Simulation summary

Q: What does DFT (r2SCAN) give for Ba2AlWO6 (space group Fm-3m)?
A: The volume is 12.5 Å³/atom.

Q: What does DFT (PBE) give for YHTe (space group P-6m2)?
A: The volume is 19.6 Å³/atom.

Task: estimate the r²SCAN+rVV10 result for K4WO4Te (space group P3m1).
Answer: volume 24.6 Å³/atom

Q: What does r²SCAN+rVV10 give for BaCdTe2 (space group Pnma) (nonmagnetic calculation)?
A: The volume is 36.1 Å³/atom.

Task: estimate the DFT (r2SCAN) result for Li3AuS2 (space group P42/mcm).
Answer: volume 17.5 Å³/atom
Measurements on Li3AuS2 (Ibam) find a volume of 17.04 Å³/atom (153 K, diffraction).

Task: estimate the r²SCAN+rVV10 result for LiOsWO6 (space group Pbcn).
Answer: volume 10.6 Å³/atom

Task: estimate the DFT (r2SCAN) result for CsAg2F6 (space group Aea2).
Answer: volume 17.0 Å³/atom

Task: estimate the HSEsol result for Li4Sn3Se5 (space group R-3m).
Answer: volume 22.1 Å³/atom

Task: estimate the r²SCAN+U result for CoMoO(PO4) (space group Imma).
Answer: volume 11.8 Å³/atom

Q: What does r²SCAN+rVV10 give for half-Heusler YNiSb?
A: The volume is 20.9 Å³/atom.
In the lab, it shows a volume of 20.96 Å³/atom (diffraction).

Q: What does DFT (r2SCAN) give for CeFe3Si2 (space group P6/mmm)?
A: The volume is 14.7 Å³/atom.

Q: What does DFT (r2SCAN) give for LiF (space group P-6m2)?
A: The volume is 8.0 Å³/atom.
In the lab, LiF (Fm-3m) shows a volume of 8.17 Å³/atom (diffraction).

Q: What does r²SCAN+rVV10 give for InReO4F2 (space group P-1)?
A: The volume is 15.0 Å³/atom.

Task: estimate the DFT (r2SCAN) result for GdGaWO6 (space group P21).
Answer: volume 12.2 Å³/atom

Task: estimate the hybrid DFT (HSE06) result for strontium cyanamide (space group I4/mcm).
Answer: volume 14.0 Å³/atom
Experimentally, SrCN2 (R-3m) has a volume of 17.12 Å³/atom (293 K, diffraction).

Task: estimate the rev-vdW-DF2 result for N2S3O5 (space group Cm).
Answer: volume 16.8 Å³/atom